DFT results

At the DFT (LDA) level, MoW2NbSi8 (No. 10) ((010) in-plane biaxial strain of +2.25%, no out-of-plane cell relaxation) shows a DOS within ~0.4 eV of EF of 0.224 states/eV per atom and a mean in-plane stress σ∥ (positive = tensile) of 10.77 GPa.
According to DFT (PBEsol), Ta2Nb2CN3 (P3m1) (+0.5% biaxial strain in the (0001) plane) has a DOS within ~0.2 eV of EF of 0.264 states/eV per atom.
According to DFT (PBE), NbTaLi2O6 (No. 5) (+1.5% strain applied along the [010] axis) has a hole effective mass mh* harmonically averaged over directions of 1.549 mₑ, an E_strained − E_unstrained of 1.161 meV atom⁻¹ and a uniaxial normal stress (compression negative) of 2.361 GPa.
At the DFT (PBE) level, Cu3Mg3As4 (No. 215) ((001) biaxial strain, ε = +3%) shows a theoretical VBM–CBM gap of 0.00 eV.
According to DFT (r2SCAN), ZrGe2SiO8 (No. 44) has a formation enthalpy of -2.43 eV atom⁻¹.
At the r2SCAN+D3(BJ)-ATM level, La4N2Se3 (No. 58) shows a volume per atom of 25.8 A^3/atom.
At the DFT (LDA) level, SnBaAg2S4 (No. 12) (keeping the Ag2PbSnS4 lattice) (remark: doubtful) shows a DOS within ~0.2 eV of EF of 0.336 states/eV per atom.
According to HSE06+D4+SOC, ordered CdSe0.5Te0.5 (No. 156) has a theoretical VBM–CBM gap of 0.77 eV.
Experiment gives Sc0.25Al0.75N (alloy, wurtzite, P63mc) a static permittivity of 22 (film, along c, 300 K, capacitance-voltage). According to DFT (r2SCAN), ordered Sc0.25Al0.75N (No. 221) has an εs of 34.3.
At the MS2 level, ordered Mg0.5Zn0.5Se (No. 123) shows a formation enthalpy of -0.85 eV atom⁻¹.
Measurements on unstrained SiC (2H, P63mc) find an electronic permittivity of 6.84 (along c). At the DFT (PBE) level, wurtzite silicon carbide (-1% strain applied along the [1-100] axis) shows a softest optical mode frequency at q = 0 (negative if unstable) of 256.1 cm-1 and a ⟨ε∞⟩ of 7.065.
At the vdW-DF level, TiVO4 (Imm2) shows a DOS within ~0.2 eV of EF of 0.339 states/eV per atom and a largest single-site spin moment (m_max) of 1.000 Bohr magnetons.
At the DFT (PBEsol) level, TaBiPb2O6 (No. 38) ((100) biaxial strain, ε = +3%) shows a volume per atom of 17.3 A^3/atom.
According to r2SCAN+D3(BJ), SnCdO2 (No. 99) (at 1 GPa) has a softest optical mode frequency at q = 0 (negative if unstable) of 115.3 cm-1.
According to DFT (PBE), AlInPAs (No. 25) (at 1 GPa) has a volume per atom of 24.4 A^3/atom.
At the MACE-MPA-0 (machine-learned potential) level, ZnCd2MgO4 (No. 6) ((100) biaxial strain, ε = -1.6%) shows a volume per atom of 14.2 A^3/atom.
According to DFT (PBE), ordered ZnSe0.5Te0.5 (No. 156) ((11-20) biaxial strain, ε = +1.5%) has a softest optical mode frequency at q = 0 (negative if unstable) of 44.89 cm-1.
According to revPBE, V2Mo2S7Se (No. 6) has a DOS within ~0.4 eV of EF of 0.303 states/eV per atom, a spin polarization ratio near the Fermi energy of -21.71 % and a largest single-site spin moment (m_max) of 0.658 Bohr magnetons.
Measurements on Na2O (Fm-3m) find a bulk modulus of 55.6 GPa (synchrotron powder X-ray diffraction in a diamond anvil cell). At the DFT (PBE) level, disodium oxide (No. 225) shows a bulk modulus K of 45 GPa.
In the lab, unstrained PtSe2 (P-3m1) shows a volume of 20.18 Å³/atom (diffraction). At the r2SCAN+D3(BJ)-ATM level, CdI2-type platinum diselenide (+2.4% strain applied along the [1-100] axis) (remark: doubtful: it relaxed to a cell whose proportions differ from the given one's by over 8%) shows a volume per atom of 21.3 A^3/atom.
At the DFT (PBEsol) level, Sn2ZrHfS8 (No. 12) (remark: doubtful: the gap is so narrow that the bands may be inverted) shows an electron band mass of 0.17 mₑ.
According to DFT (PBEsol), BaSr3Si4N8 (Cm) (+3% biaxial strain in the (001) plane) has an electron band mass of 0.39 mₑ.
According to PBE+SOC, NbHf3O8 (No. 221) (remark: doubtful: the average over energy may be far from the value at the Fermi level itself, and can even change the other way) has a DOS within ~0.4 eV of EF of 0.329 states/eV per atom.
At the DFT (r2SCAN) level, CuPdLa4O8 (No. 12) shows a DOS within ~0.4 eV of EF of 0.196 states/eV per atom.